Computed values

formula	space group	case	method	remark	atomic volume [Å³/atom]	observed
PbZnI4	P3m1	+2.4% biaxial strain in the (0001) plane	CHGNet 0.3.0+D3(BJ) (machine-learned potential)	-	36.6	-
WMoO6	Amm2	-2% biaxial strain in the (001) plane	CHGNet 0.3.0 (machine-learned potential)	-	14.3	-
InGaAl4N6	Cm	-	PBE	-	11.6	-
SnMgO2	P4/nmm	-	MACE-MPA-0 (machine-learned potential)	doubtful: it relaxed to a cell whose proportions differ from the given one's by over 8%	15.9	-
NbSnC2	R3m	-	PBEsol	-	15.0	-
aluminium nitride (AlN)	-	-1% uniaxial strain along [11-20]	LDA	-	10.2	unstrained AlN (P63mc): volume = 10.43 Å³/atom (diffraction)
wurtzite ZnSe	P63mc	+2.4% biaxial strain in the (10-10) plane	PET-OMAD-S (machine-learned potential)	-	23.0	unstrained ZnSe (P63mc): volume = 22.39 Å³/atom (diffraction)
BAl7N8	Cm	-	PET-OMAD-S (machine-learned potential)	-	9.9	-